Computed values

## In$_4$Ga$_2$Se$_5$S (space group Cm)
MACE-MPA-0 (machine-learned potential) results
remark: doubtful: it includes the strain energy of another functional's geometry
heat of formation: -0.5 eV atom⁻¹

## WMoSe$_4$ (space group C2/m), 2D sheet, 2-layer slab
HSE06@PBE results
EA: 3.5 eV

## RuIrNiCu(110) surface (space group Pmm2), slab thickness = 4.4 Å
LDA results
remark: doubtful: it includes the strain energy of another functional's geometry
surface formation energy: 2.8 J m⁻²

## TiMoN2 (space group P-3m1), B substituting for N, 1 in 18
PET-MAD-S 1.6 (machine-learned potential) results
substitution energy E$_{sub}$: 2.1 eV

## AlB$_3$N$_4$, 2D sheet
GGA-PBEsol results
in-plane ⟨Y$_{2D}$⟩: 183.3 N/m

## akimotoite (MgSiO$_3$)
r²SCAN results
heat of formation: -3.0 eV atom⁻¹
measured: formation enthalpy = -1490 kJ/mol (ilmenite, 298 K)

## PdNiGe$_2$(100) surface (space group Pmn2$_1$), slab thickness = 7.0 Å
GGA-PBE results
remark: doubtful: it includes the strain energy of another functional's geometry
surface formation energy: 1.2 J m⁻²

## rutile TiO2 (space group P42/mnm), (001) surface, 8.8 Å film
PBE+U results
remark: doubtful: it includes the strain energy of another functional's geometry
surface formation energy: 1.6 J m⁻²
measured: TiO2 (rutile, P42/mnm): mean surface energy = 2.2 J/m² (calorimetry)

## Sc$_3$In$_3$Y$_2$N$_8$ (space group Pm)
mBJ results
CBM effective mass: 0.44 m₀

## AuTlI$_4$ (space group P2$_1$/c), 2D sheet, 2-layer slab
rev-vdW-DF2 results
EA: 5.7 eV

## HfSSe (space group P3m1), 2D sheet, layer count 1
HSE06@PBE results
EA: 4.7 eV

## SnSi$_5$(11$\bar{2}$0) surface (space group P3m1), film thickness: 6.0 Å, termination: H
GGA-PBEsol results
E$_{surf}$ with the bulk solid and H$_2$ molecules as reference states: 0.124 J m⁻²

## Ca3MnO4 (space group C2/m), (010) surface, 6.6 Å film
PBE+U results
net spin moment: 0.6 Bohr magnetons per atom

## cubic BaZrO$_3$
rigid-ion Morse (force field) results
arithmetic mean of the Voigt and Reuss shear moduli: 104.3 GPa
E$_{VRH}$: 262.3 GPa
second-order elastic constant C$_{11}$: 375.9 GPa
second-order elastic constant C$_{12}$: 82.82 GPa
second-order elastic constant C$_{44}$: 82.81 GPa
VRH Poisson's ratio: 0.258
measured: shear modulus = 103 GPa, Young's modulus = 240.5 GPa (polycrystal, 96% dense, 298 K), Poisson's ratio = 0.31

## TaNbC (space group P3m1)
r²SCAN results
remark: without LO-TO splitting
highest Γ-point phonon frequency: 635 cm^-1

## NiAs$_2$O$_6$ (space group P$\bar{3}$1m), neutral As-site vacancy ($\mathrm{V_{As}}$), cell size N$_{atoms}$ = 27
GGA-PBE results
remark: doubtful: the moment doesn't fit the electron count, so bands are partly filled on this k-mesh
total magnetization of the cell: 6.472 Bohr magnetons
max. atomic spin moment m$_s$: 1.231 Bohr magnetons

## MgZnSnGeO6 (space group R3)
rigid-ion Morse (force field) results
V/N: 11 Å3/atom

## PdAl2 (space group Fm-3m), (311) surface, 3.6 Å film
r²SCAN results
E$_{vac}$ − E$_F$: 4.2 eV

## TaWSSe$_3$ (space group P3m1), neutral Se-on-S antisite ($\mathrm{Se_{S}}$), 24-atom supercell, referenced to the pure elements
PBE+D3(BJ) results
formation energy E$_f$: 0.5 eV

## ScSbTe$_3$, 2D sheet
GGA-PBE results
EA: 4.8 eV

## Mg$_2$CdPI$_2$Cl (space group P4/mmm), neutral Cl-site vacancy ($\mathrm{V_{Cl}}$), cell size N$_{atoms}$ = 28
GGA-PBE results
N(E) within ~0.4 eV of E$_F$: 0.073 states/eV per atom

## Zr$_2$N$_2$ClBr (space group R3m), 2D sheet, layer count 1
HSE results
calculated electronic band gap: 2.8 eV

## Sc2Sb6SeSTe10, sheet
HSE results
remark: doubtful: the step to a band edge, which was taken from another method's bands, may not hold here
calculated electronic band gap: 1.1 eV

## zinc-blende InN
GGA-PBE results
remark: doubtful
arithmetic mean of the Voigt and Reuss shear moduli: 48.18 GPa
E$_{VRH}$: 127.6 GPa
second-order elastic constant C$_{11}$: 154.7 GPa
second-order elastic constant C$_{12}$: 103.7 GPa
second-order elastic constant C$_{44}$: 73.64 GPa
VRH Poisson's ratio: 0.324

## ZrTa$_2$C$_3$(10$\bar{1}$0) surface (space group P$\bar{3}$m1), slab thickness = 11.0 Å
GGA-PBEsol results
average nearest-neighbor distance: 2.115 Å
height difference between the highest and lowest nuclei in the film: 9.783 Å
smallest interatomic separation: 1.997 Å

## MgZnS2 (space group R3m)
optB88-vdW results
calculated smallest valence-to-conduction band gap at the same k-point: 2.398 eV

## ScAlO$_3$ (space group R32)
r2SCAN0 results
calculated electronic band gap: 7.6 eV

## ZrTi$_3$O$_8$ (space group C222)
GGA-PBE results
calculated density: 4.053 g cm⁻³
average nearest-neighbor distance: 1.954 Å
unit-cell edge length a: 5.444 Å
cell length b: 10.02 Å
unit-cell edge length c: 5.451 Å
mean interatomic distance between titanium and its 6 nearest neighbouring atoms: 1.978 Å

## In2GaAs3 (space group P3m1), (11-20) surface, 4.2 Å film
PBE+D3 results
remark: doubtful: it includes the strain energy of another functional's geometry
surface formation energy: 0.5 J m⁻²

## galena (PbS) (space group Fm-3m), (110) surface, 8.5 Å film
PET-MAD-S 1.6 (machine-learned potential) results
surface formation energy: 0.3 J m⁻²

## pyrite-type IrS$_2$
LDA (VWN) results
remark: doubtful
N(E) within ~0.4 eV of E$_F$: 0.669 states/eV per atom

## InGa$_3$Se$_3$S (space group P3m1), neutral S-on-Se antisite ($\mathrm{S_{Se}}$) (site 1 of 3), 32-atom supercell, referenced to the pure elements
PBE+D3(BJ) results
formation energy E$_f$: -0.3 eV